First-principles data

compound; symmetry; case; lab value; theory; formation energy [eV per atom]
L12 AlZr₃; -; -; -; r2SCAN+rVV10; -0.31
β-SiB₃; -; -; -; r2SCAN+rVV10; -0.04
Y₁₆GeC₇S₈; P-1, No. 2; -; -; HSE06; -1.45
PtZrSi; Pnma, No. 62; -; -; r²SCAN; -1.24
TiHfN; P4/nmm, No. 129; -; -; r²SCAN; -1.34
NdGaGe2O7; P21/c; -; -; r2SCAN+rVV10; -2.42
Nb5Si3; I4/mcm; -; formation enthalpy -516.8 kJ/mol (powder, 298 K, direct synthesis calorimetry); GGA-PBEsol; -0.73
wurtzite BeO; P63mc; -; formation enthalpy -611 kJ/mol (from combustion enthalpy of the element); r2SCAN+rVV10; -3.02
Ta₃NdO₉; P2₁/m, No. 11; -; -; r²SCAN; -3.30
Al₃Ta₅C; P6₃/mcm, No. 193; -; -; r²SCAN; -0.41
AcSb; Fm-3m, No. 225; -; -; HSE06; -1.47
IrGdGe; Pnma, No. 62; -; -; r²SCAN; -0.95
TaGaF₆; C2/c, No. 15; NM calculation; -; r²SCAN; -3.06
KCaCO₃F; P-6m2, No. 187; -; -; r2SCAN+rVV10; -2.66
Zn₂Au₃Y; Pnma, No. 62; -; -; r²SCAN; -0.54
Ca₃SiO; Pnma, No. 62; -; -; HSE06; -1.50
Cu₂Sr₄O₇; P2₁/c, No. 14; -; -; r²SCAN; -2.20
LaNi9Si2; I41/amd; -; -; r²SCAN; -0.43
ZnCa₂N; Cmcm, No. 63; -; -; r²SCAN; -0.66
Rb₂MgWO₁₀P₂; P1, No. 1; -; -; r²SCAN; -2.56
V₃Sb₄; C2/m, No. 12; -; -; r²SCAN; -0.25
RhCa₃Sb₂; Pnma, No. 62; -; -; r2SCAN+rVV10; -1.01
Ga₅PdTm; P4/mmm, No. 123; -; -; r²SCAN; -0.52
ZrAgCsTe₃; Cmcm, No. 63; -; -; r2SCAN+rVV10; -0.95